DFT results

crystal & symmetry & system & functional & remark & result & experiment \\
\hline
NiCo$_{3}$S$_{4}$ & P$\bar{3}$m1 & - & r2SCAN+rVV10 & - & V/N 14.0 Å³/atom & - \\
Fe$_{2}$AlC & P6$_{3}$/mmc & double counting: fixed, bands: pbesol, kelvin: 600 & PBEsol+DMFT at 600 K with a fixed double counting, paramagnetic & - & computed paramagnetic-phase band gap from dynamical mean-field theory 0.0 eV; ratio of the DMFT effective mass to the band mass 2.20; γ per formula unit (DMFT) 23.8 mJ/(mol K²); largest screened local moment along one axis from paramagnetic DMFT 0.70 μ_B; largest DMFT instantaneous on-site magnetic moment (z component) 1.84 μ_B & - \\
Mg$_{3}$HgO$_{4}$(110) surface & Pmn2$_{1}$ & - & r2SCAN & - & surface energy γ 1.18 J m-2 & - \\
A15 V$_{3}$Si & Pm$\bar{3}$n & - & r2SCAN & - & V/N 12.8 Å³/atom & volume = 13.15 Å³/atom (diffraction) \\
Gd$_{2}$IrO$_{5}$ & P$\bar{1}$ & - & r2SCAN & the magnetic order is undecided & largest local moment 6.83 μ_B; net magnetization 0.00 T; ferromagnetic stabilization energy relative to the lowest competing magnetic order -5 meV per magnetic atom & - \\
FeNiSbAs(010) surface & Pmn2$_{1}$ & - & r2SCAN & - & workfunction 4.70 eV & - \\
CuHfVO$_{5}$ & P$\bar{1}$ & - & r2SCAN & - & net magnetization 0.00 μB/atom & - \\
W$_{3}$O$_{5}$ & P$\bar{3}$m1 & - & r2SCAN & - & largest local moment 0.25 μ_B; net magnetization 0.00 T & - \\
BiMoS$_{3}$ & P3 & - & r2SCAN+rVV10 & - & V/N 22.7 Å³/atom & - \\
YHf$_{3}$N$_{5}$ & Cmcm & - & PET-MAD, harmonic, on a structure that the potential relaxed and DFT didn't & - & MLIP-predicted lowest ω$_{opt}$(Γ) (< 0 if imaginary) 54 cm⁻¹; ω$_{max}$(Γ) (MLIP, no LO-TO splitting) 744 cm⁻¹; lowest cell-doubling zone-boundary phonon frequency (MLIP, imaginary modes shown as negative) 36 cm⁻¹; imaginary soft-mode frequency from an ML potential (most negative value, 0 if none) 0 cm⁻¹; phonon ω$_{max}$ (MLIP) 744 cm⁻¹; ⟨ω$_{ph}$⟩ (ML potential) 343 cm⁻¹ & - \\
CuGaAlPN$_{4}$ & I$\bar{4}$ & - & r2SCAN & - & bulk modulus K 218 GPa & - \\
MnFe$_{3}$O$_{2}$(PO$_{4}$)$_{2}$ & P2$_{1}$/c & - & r2SCAN+U & - & max. AM spin splitting 0.06 eV; average altermagnetic spin splitting 0.012 eV; stabilization energy of the best altermagnetic state over the best non-altermagnetic state 10.5 meV per magnetic atom & - \\